Simulation summary

## silicon(IV) oxide [P2₁/c], ε_biax = +0.75% in the (100) plane
DD-r2SCANH results
calculated smallest direct gap: 10.54 eV
expt.: unstrained SiO2 (P42/mnm): optical gap = 8.75 eV (single crystal, 290 K, optical absorption threshold)

## RbLiSnCl6 [P312], at 3 GPa
r2SCAN+D3(BJ) results
calculated smallest direct gap: 3.581 eV

## B3As2Sb [I-4m2], +2% biaxial strain in the (001) plane, other dimensions held
evGW0@r2SCAN results
calculated smallest direct gap: 1.481 eV

## HfSe2 [R-3m], at 0.5 GPa
rev-vdW-DF2 results
calculated smallest direct gap: 1.342 eV
expt.: HfSe2 (1T, P-3m1) at ambient pressure: smallest direct gap = 2.02 eV (reflectivity)

## elemental fluorine [R3̄m]
LC-ωPBE results
remark: doubtful: the result may owe much to the strain of another method's geometry
calculated smallest direct gap: 12.11 eV

## CuGaMg₂Se₄ [I4̄2m]
TASK results
calculated smallest direct gap: 2.079 eV

## zinc telluride [I4/m]
RS-DDH+SOC results
calculated smallest direct gap: 2.012 eV
expt.: ZnTe (F-43m): band gap = 2.26 eV

## galena (PbS) [Fm-3m], +1% uniaxial strain along [110]
hybrid DFT (HSE06) results
calculated smallest direct gap: 0.869 eV
energy relative to the unstrained cell: 0.552 meV/atom
uniaxial stress, positive in tension: 0.670 GPa
expt.: unstrained PbS (rocksalt, Fm-3m): smallest direct gap = 0.41 eV (300 K)